Computed values

- Al1 As2 In3 N2 (space group #6), -0.75% uniaxial strain along [100]: PBEsol lattice constant a 5.132 Å, lattice constant b 3.659 Å, lattice constant c 8.034 Å, density 6.048 g/cm³, mean distance to the nearest neighbour 2.184 Å, shortest distance from Al to its first shell of neighbours 1.879 Å
- CaFeGa$_4$ intermetallic (space group #51): PBE lattice constant a 7.702 Å, lattice constant b 3.990 Å, lattice constant c 6.973 Å
- yttrium(III) chloride (YCl$_3$) (space group #176), at 1 GPa: r2SCAN lattice constant a 7.351 Å, lattice constant c 3.994 Å, density 3.469 g/cm³, mean distance to the nearest neighbour 2.772 Å, shortest distance from Y to its first shell of neighbours 2.772 Å, longest distance from Y to its first shell of neighbours 2.926 Å; vs lab value: YCl3 (C2/m) at ambient pressure: density = 2.67 g/cm³
- Pt1 S1 Se1 (space group #186), at 1 GPa: r²SCAN+D3(BJ) lattice constant a 3.496 Å, lattice constant c 10.81 Å, density 8.884 g/cm³, mean distance to the nearest neighbour 2.475 Å, mean distance from the Pt site to its 6 nearest neighbours 2.491 Å
- HfZrCrN3 (space group P3m1), +0.75% uniaxial strain along [1-100]: PBEsol lattice constant a 3.167 Å, lattice constant c 7.288 Å, density 9.583 g/cm³, mean distance to the nearest neighbour 2.156 Å, shortest distance from Hf to its first shell of neighbours 2.189 Å, longest distance from Hf to its first shell of neighbours 2.242 Å
- K2 Ni1 O6 Si2 (space group #43): PBE+U lattice constant a 7.628 Å, lattice constant b 24.02 Å, lattice constant c 7.302 Å
- tetragonal SrZrO3 (space group I4/mcm): PBE lattice constant a 5.809 Å, lattice constant c 8.396 Å, density 5.317 g/cm³, mean distance to the nearest neighbour 2.208 Å; vs lab value: a = 5.85, c = 8.295 Å (tetragonal, high-temperature form, above 900 C), density = 5.3 g/cm³ (tetragonal perovskite, 1173 K, theoretical density)
- tantalum niobium nitride (TaNbN) (space group #8): PBEsol lattice constant a 5.260 Å, lattice constant b 9.112 Å, lattice constant c 4.930 Å, density 12.14 g/cm³, mean distance to the nearest neighbour 2.138 Å, β of the conventional cell 90.01 °
- NaTiNBr (space group R3m), +3% biaxial strain in the (0001) plane: PBEsol lattice constant a 3.409 Å, lattice constant c 19.75 Å, density 4.130 g/cm³, mean distance to the nearest neighbour 2.397 Å, shortest distance from N to its first shell of neighbours 2.066 Å, longest distance from N to its first shell of neighbours 2.066 Å
- HfTi2SiO8 (space group Pm), -1.5% uniaxial strain along [010]: r2SCAN lattice constant a 4.564 Å, lattice constant b 2.919 Å, lattice constant c 9.193 Å, density 5.835 g/cm³, mean distance to the nearest neighbour 1.885 Å, shortest distance from Si to its first shell of neighbours 1.757 Å
- Hg1 Se1 Sn1 Te1 (space group #6), -1.6% biaxial strain in the (100) plane: rVV10 lattice constant a 4.418 Å, lattice constant b 4.261 Å, lattice constant c 12.33 Å, density 7.525 g/cm³, mean distance to the nearest neighbour 2.949 Å, shortest distance from Te to its first shell of neighbours 3.013 Å
- Cl2 Cu3 P2 Ta1 (space group #42), at 3 GPa: PBE lattice constant a 7.204 Å, lattice constant b 8.347 Å, lattice constant c 10.51 Å, density 5.300 g/cm³, mean distance to the nearest neighbour 2.260 Å, mean distance from the Ta site to its 2 nearest neighbours 2.312 Å
- GdOs2C2 (space group Fddd): PBE+U lattice constant a 6.336 Å, lattice constant b 9.207 Å, lattice constant c 9.689 Å
- Bi4 Ge1 Te7 (space group #164): rev-vdW-DF2 lattice constant a 4.389 Å, lattice constant c 23.98 Å, density 7.476 g/cm³, mean distance to the nearest neighbour 3.083 Å, shortest distance from Te to its first shell of neighbours 3.024 Å, longest distance from Te to its first shell of neighbours 3.277 Å; vs lab value: a = 4.348 Å (trigonal), density = 7.61 g/cm³ (hexagonal)
- Bi2 Cl1 O4 Y1 (space group #123): PBEsol lattice constant a 3.845 Å, lattice constant c 8.830 Å, density 7.713 g/cm³, mean distance to the nearest neighbour 2.381 Å, shortest distance from Cl to its first shell of neighbours 3.331 Å, longest distance from Cl to its first shell of neighbours 3.845 Å; vs lab value: a = 3.849, c = 8.885 Å (diffraction)
- Sr2AlNbO6 (space group P4/mmm): PBE lattice constant a 3.960 Å, lattice constant c 7.867 Å, density 5.265 g/cm³, mean distance to the nearest neighbour 2.102 Å